Simulation summary

Al2InAs3 (Cmc21), uniaxial [001] strain of +1.5%, laterally clamped by r2SCAN+rVV10 → calculated direct band gap 1.536 eV
CaIn2GeO6 (R3), R3 order with 60% unlike pairs by r2SCAN → formation energy -2.08 eV per atom
Y2ZnIn (Imm2) by BEEF-vdW → formation energy -0.34 eV per atom
CdHgSSe (Pmm2) by Stillinger-Weber (force field) → volume per atom 26.4 Å^3/atom
La2CuN3 (Immm), +2.4% biaxial strain in the (100) plane, other dimensions held by PBEsol → net magnetization 0.05 μB/atom
La2YScO6 (P-6m2), under uniaxial strain of -1% in the [0001] direction by PBEsol → E(ε) − E(0) 1.971 meV per atom, uniaxial stress (tension positive) -3.151 GPa
Co3Ni (P-6m2), +1% (0001) biaxial strain by LDA → volume per atom 10.2 Å^3/atom
MgTaCo6 (P4/mmm) by EAM (force field) → lowest zone-centre optic mode frequency (negative when imaginary) 82.26 cm⁻¹
HfPd6Al (Cmmm), Cmmm ordering by r2SCAN → volume per atom 15.2 Å^3/atom
Co3Pt2PdNi2 (Pmmm), under uniaxial strain of +1.2% in the [001] direction by LDA → net magnetization 1.02 μB/atom
Ta11Cr (Cmmm), +2.4% (001) biaxial strain by PBEsol → density of states within about 0.4 eV of the Fermi energy 1.271 states/eV per atom, E(ε) − E(0) 14.79 meV per atom, mean in-plane stress (negative in compression) 5.563 GPa
Ga5AlP2As4 (Pmm2), under +3.6% shear between [010] and [001] by SCAN → directionally averaged hole effective mass (harmonic mean) 0.181 m₀, E(ε) − E(0) 5.537 meV per atom, shear stress τ 2.242 GPa
FeInO4 (P21/c) by vdW-DF-cx → net magnetization 0.50 μB/atom
Ba2GaO4 (I4/mmm) by HSE06 → calculated E_gap 0.00 eV
Rb2AsGeH (P21/m) by HSE12 → calculated direct band gap 1.102 eV
HfZr6In (Amm2) by r2SCAN → volume per atom 22.9 Å^3/atom
YAgGa (C2/m) by PET-OMAD-S (machine-learned potential) → volume per atom 20.3 Å^3/atom
YLa3O6 (R-3) by vdW-DF → calculated E_gap 3.94 eV
VNbTaO6 (P42nm) by WC (remark: not the ground state) → net magnetization 0.32 μB/atom
Fe2AgAl3 (P4/mmm) by LDA → net magnetization 0.10 μB/atom
Fe6NiIrAl8 (I4/mmm) by PET-OMat-S (machine-learned potential) → volume per atom 12.1 Å^3/atom
Ba2CuO3 (Immm), +3.6% biaxial strain in the (001) plane by GAM → calculated E_gap 0.00 eV
wurtzite MnS, at 0.5 GPa by r2SCAN (remark: not the ground state) → calculated E_gap 0.78 eV
EuMnAlIn2 (P4/mmm) by LDA → density of states within about 0.2 eV of the Fermi energy 0.581 states/eV per atom, spin polarisation in the vicinity of the Fermi level 40.76 %, maximum site-projected spin moment 6.760 μ_B
Ag2MgCl2Br2 (Cmmm) by HSE06 → calculated direct band gap 2.622 eV
Nb2MoO8 (Cmm2), at 7.5 GPa by evGW@r2SCAN → calculated E_gap 2.97 eV
Ba2Cu2BiSb (P-4m2) by SevenNet-0 (machine-learned potential) (remark: without LO-TO splitting) → ω_max(Γ) 112 cm⁻¹
vacancy-ordered double perovskite Rb2TeCl6 by vdW-DF2 → volume per atom 31.9 Å^3/atom; vs measured: volume 29.77 Å³/atom (diffraction)
YAu3B2 (P6/mmm) by LDA → density of states within about 0.2 eV of the Fermi energy 0.544 states/eV per atom
W2Nb3C5 (R-3m) by r2SCAN → density of states within about 0.2 eV of the Fermi energy 0.393 states/eV per atom
Mg2PbZnTe4 (Cm) by PET-OMAD-S (machine-learned potential) → bulk elastic modulus 25 GPa
SrPbPCl (Pmm2) by LDA (remark: doubtful) → directionally averaged hole effective mass (harmonic mean) 1.277 m₀